Calculations on Pt3S2Se4 in C2/m (-2.4% biaxial strain in the (001) plane, other dimensions held) with PBE0 yield a computed smallest valence-to-conduction band gap at the same k-point of 0.639 eV.
Calculations on TaMoS2Se2 in P-6m2 (biaxially strained by +2.4% in the (0001) plane) with rev-vdW-DF2 yield a density of states within about 0.2 eV of the Fermi energy of 0.462 states/eV per atom, a strain energy Es of 16.29 meV atom⁻¹ and a mean in-plane normal stress in the tension-positive convention of 5.225 GPa.
Calculations on CdZnS2 in R3m with HSE06@PBE yield a computed smallest valence-to-conduction band gap at the same k-point of 2.234 eV.
Calculations on InGaPAs in P3m1 with GFN1-xTB (tight binding) (remark: without LO-TO splitting) yield a maximum zone-center phonon frequency (no LO-TO splitting) of 320 cm^-1.
With GGA-PBEsol, we obtain for Ba4HfZrTi2O12 in I4/mmm (biaxially strained by +1% in the (001) plane) a CBM effective mass of 0.61 m_0.
With PET-OMAD-S (machine-learned potential), we obtain for WTiO4 in Cmmm (+1.5% [100] uniaxial strain) a V/N of 10.8 A^3/atom.
With GGA-PBE, we obtain for SiSn in I-4m2 a density of states within about 0.2 eV of the Fermi energy of 0.414 states/eV per atom and a ⟨vF⟩ of 12.26 10⁵ m/s.
Calculations on a sheet of GaTe (-1% biaxial strain in its plane) with r²SCAN yield a VBM depth below vacuum of 5.54 eV.
Calculations on a 2D slab of WMoS2Te2 (both in-plane lattice constants changed by +4.8%) with rev-vdW-DF2 yield a VBM depth below vacuum of 5.12 eV.
With GGA-PBEsol, we obtain for W2IrCo5 in Amm2 (on the lattice of Ta2IrCo5) a magnetic moment per atom of 0.21 μB per atom.
Calculations on LuVS4 in I41/amd (-2% [110] uniaxial strain) with GGA-PBEsol yield a hole effective mass mh* harmonically averaged over directions of 1.043 m_0, a strain energy Es of 0.689 meV atom⁻¹ and a σ (uniaxial, tension positive) of -0.473 GPa.
Calculations on Na3AuO2 in R-3c with MACE-MPA-0+D3(BJ) (machine-learned potential) (remark: without LO-TO splitting) yield a maximum zone-center phonon frequency (no LO-TO splitting) of 551 cm^-1.
With AM05, we obtain for AlCu in P-6m2 (+2% [1-100] uniaxial strain) a V/N of 13.3 A^3/atom. When unstrained AlCu (C2/m) is measured, the volume is 14.03 Å³/atom (diffraction).
With GGA-PBE, we obtain for ordered In0.6Al0.4Sb in C2 (using the Ga3Al2Sb5 cell parameters) a hole effective mass mh* harmonically averaged over directions of 0.123 m_0.
With GGA-PBE, we obtain for W2MoSi6 in Fmmm (-0.8% [010] uniaxial strain) a computed band-gap energy of 0.00 eV.
Calculations on double perovskite Sr2ZnMoO6 in I4/m with GGA-PBEsol yield a V/N of 12.3 A^3/atom. Experiment gives it a volume of 12.46 Å³/atom (diffraction).
With r²SCAN, we obtain for a 2D slab of SbVC2 (both in-plane lattice constants changed by +1.2%) a computed band-gap energy of 0.60 eV.
Calculations on beta-Si3N4 in P63/m (+1% biaxial strain in the (0001) plane) with GGA-PBE yield a strain energy Es of 3.612 meV atom⁻¹ and a mean in-plane normal stress in the tension-positive convention of 5.372 GPa.
With GGA-PBE, we obtain for a 2D slab of ordered Sb2Se1.5Te1.5 (+2.25% uniaxial strain along the shortest lattice vector, other dimensions fixed) an E_vac − E_CBM of 4.83 eV.
Calculations on PtVSi in P63/mmc (+1.5% biaxial strain in the (0001) plane) with rSCAN yield a density of states within about 0.2 eV of the Fermi energy of 0.586 states/eV per atom, a DOS spin polarization near EF of 41.30 % and a max. atomic spin moment ms of 2.091 μB.
With PBE+D3(BJ), we obtain for Ge2CO2 in I-4m2 a ΔEf of -0.71 eV/atom.
With optB88-vdW, we obtain for ordered NbW0.75Mo0.25 in Pm (biaxially strained by -4.5% in the (001) plane) a density of states within about 0.2 eV of the Fermi energy of 0.554 states/eV per atom.
Calculations on hcp palladium (at 4.5 GPa) with AM05 yield a density of states within about 0.2 eV of the Fermi energy of 2.314 states/eV per atom and a ⟨vF⟩ of 2.390 10⁵ m/s.
With GGA-PBE, we obtain for NaLaTi2S6 in Amm2 (remark: doubtful: the gap is so narrow that the bands may be inverted) a hole effective mass mh* harmonically averaged over directions of 0.599 m_0.